Calculated properties

Task: estimate the r2SCAN meta-GGA result for Ba2Pd3Ag8Cd6 (R-3m).
Answer: shear modulus 23 GPa and Young's modulus 61 GPa

Task: estimate the HSEsol result for rhombohedral ScAg3Sb2S6 (R-3).
Answer: net moment 0.00 μB/atom

Q: What does HSE06 hybrid DFT give for monoclinic IrGaLa2O6 (P2_1/c)?
A: The calculated band gap is 3.12 eV.

Q: What does r2SCAN meta-GGA give for Ti2AlGeSi2 (Amm2)?
A: The volume is 14.9 Å³/atom.

Task: estimate the r2SCAN meta-GGA result for hexagonal CaAs2O6 (11-24) (P6_3/mcm).
Answer: surface energy 0.95 J/m2

Q: What does r2SCAN meta-GGA give for Ta6V13WS38 (P-3)?
A: The density is 4.69 g/cm³, the energy above competing phases is 30 meV/atom, the cohesive energy is 5.05 eV/atom and the states at Fermi level is 0.24 per eV per atom.

Task: estimate the r²SCAN+DMFT at 600 K with a fixed double counting, paramagnetic result for TiFeSb (F-43m) (double counting: fixed, kelvin: 600).
Answer: paramagnet's gap by DMFT 0.0 eV and paramagnet's largest lasting local moment along one axis by DMFT 1.03 μB

Task: estimate the r2SCAN meta-GGA result for the (110) surface of Al2WO6 (P42/mnm).
Answer: adsorption energy of whole CH4 in r2SCAN -0.14 eV

Task: estimate the r2SCAN meta-GGA result for rhombohedral Sc2GeSe (10-14) (R-3m) (remark: on (10−14), next to Ge and Sc).
Answer: barrier to splitting gaseous H2 in r2SCAN 0.64 eV, barrier to splitting adsorbed H2 in r2SCAN 0.82 eV, transition-state energy for splitting H2 in r2SCAN 0.64 eV and energy of H2's fragments side by side in r2SCAN 0.62 eV

Task: estimate the r²SCAN+rVV10 result for HgTe4 (P3121).
Answer: density 7.23 g/cm³, energy above competing phases 8 meV/atom and cohesive energy 2.21 eV/atom

Measurements on AlSmO3 (perovskite, Pnma) find a bulk modulus of 198 GPa (isotropic aggregate).
Q: What does r2SCAN meta-GGA give for rhombohedral AlSmO3?
A: The bulk modulus is 211 GPa.

Q: What does r²SCAN+U give for tetragonal Zn2PbO4 (P4_122) (element: O)?
A: The energy of a vacancy of O in a face is 0.77 eV.

Q: What does r²SCAN+rVV10 give for the (001) surface of Ge30Sb7 (P2/m)?
A: The surface energy is 0.61 J/m2.

Task: estimate the r2SCAN meta-GGA result for monoclinic V3Ti6AgNS17 (Cm) (remark: the magnetic order is undecided).
Answer: largest atomic moment 1.22 μB, magnetisation 0.06 T, size of the spin polarisation at Fermi level 94 % and lead of parallel spins over the best other order 1 meV per magnetic atom

Task: estimate the PBEsol, at the ground state's structure result for GdBS3 (Pna21).
Answer: estimated depth of Ce³⁺'s 5d level below the conduction band 0.29 eV

Task: estimate the r²SCAN+U, without spin-orbit coupling, at 300 K result for triclinic V3CoMg4P16O48 (P-1).
Answer: density-of-states mass of the electrons 12.27 mₑ and density-of-states mass of the holes 5.26 mₑ

Q: What does r²SCAN+rVV10 give for monoclinic HfThO4 (11-1) (P2/c)?
A: The surface energy is 1.23 J/m2.

Task: estimate the r2SCAN meta-GGA result for hexagonal LaHo3O12H12 (P-6).
Answer: volume 8.9 Å³/atom

Task: estimate the r2SCAN meta-GGA result for tetragonal PbAl47Si16 (I4/mmm).
Answer: energy of formation 0.19 eV/atom

Experimentally, CsIO3 (R3m) has a band gap of 4.2 eV (powder).
Task: estimate the HSE06 hybrid DFT result for rhombohedral CsIO3 (R3m).
Answer: calculated band gap 4.30 eV

Q: What does r²SCAN+rVV10 give for the point defect v_Ag⁰ in cubic AgScSi (F-43m)?
A: The change of the net moment by a vacancy is 0.00 μB.

Q: What does r2SCAN meta-GGA give for PdHf7O16 (P1)?
A: The energy of formation is -3.33 eV/atom.

Task: estimate the r²SCAN+rVV10 result for monoclinic B5As3S3 (110) (Cc) (remark: may be polar).
Answer: surface energy 1.25 J/m2

Task: estimate the HSE06 hybrid DFT result for monoclinic SbB3N3Cl3 (P2_1).
Answer: calculated least direct gap 3.48 eV and calculated band gap with spin-orbit coupling 3.33 eV